Simulation summary

When Pt₄Ni₄Ge₃Ti₅ (Pm) is calculated with MACE-MPA-0 (machine-learned potential) (remark: without LO-TO splitting), the highest zone-center phonon frequency is 267 cm⁻¹.

We ran GFN1-xTB (tight binding) on zincblende boron phosphide (+1.5% (001) biaxial strain) (remark: without LO-TO splitting) and found that its highest zone-center phonon frequency is 767 cm⁻¹. When unstrained BP (zinc blende, F-43m) is measured, the highest zone-centre phonon is 794 cm⁻¹ (300 K, Raman scattering).

We ran PBE+D3(BJ) on InGaSe₂ (P6₃mc) (remark: without LO-TO splitting) and found that its highest zone-center phonon frequency is 264 cm⁻¹.

We ran r²SCAN on Na₃Y₃Se₅S (Cm) (P = 2 GPa) (remark: without LO-TO splitting) and found that its highest zone-center phonon frequency is 252 cm⁻¹.